According to rev-vdW-DF2, awaruite (Ni3Fe) (under biaxial strain of +2% in the (001) plane) has a density of states within about 0.2 eV of the Fermi level of 0.809 states/eV per atom, a spin polarisation near the Fermi level of -61.76 %, a largest spin moment on one atom of 2.849 μB, an energy relative to the unstrained cell of 6.729 meV/atom and a mean in-plane stress, positive in tension of 4.624 GPa. In the lab, unstrained Ni3Fe (Pm-3m) shows an ordered moment of 2.97 μB (for Fe, neutron diffraction).